First-principles data

crystal, space group, system, method, result, experiment
LiMg2 intermetallic, P-3m1, +2.25% uniaxial deformation along [11-20], PBEsol, lattice parameter along the a axis 3.124 Å; length of lattice vector c 15.12 Å; density 1.416 g/cc; average nearest-neighbour interatomic distance 3.061 Å; shortest center-to-vertex distance in the Li coordination polyhedron 3.029 Å; maximum first-shell Li–neighbour separation r_max 3.219 Å, -
Cd5ZnTe6, P3m1, +1.5% biaxial strain in the (11-20) plane, LDA, lattice parameter along the a axis 4.514 Å; length of lattice vector c 22.51 Å; density 5.912 g/cc; average nearest-neighbour interatomic distance 2.747 Å; shortest center-to-vertex distance in the Zn coordination polyhedron 2.634 Å; maximum first-shell Zn–neighbour separation r_max 2.723 Å, -
CsMn2P2 (cesium manganese phosphide), I4/mmm, -, PBE, lattice parameter along the a axis 3.815 Å; length of lattice vector c 14.78 Å; density 4.707 g/cc; average nearest-neighbour interatomic distance 2.549 Å, "a = 4.074, c = 14.12 Å (10 K, X-ray powder diffraction)"
WNbVSi6 (tungsten niobium vanadium silicide), P2, -1.6% uniaxial deformation along [001], PBE, lattice parameter along the a axis 4.663 Å; b-axis length 6.509 Å; length of lattice vector c 4.614 Å; density 6.735 g/cc; average nearest-neighbour interatomic distance 2.519 Å; shortest center-to-vertex distance in the Nb coordination polyhedron 2.584 Å, -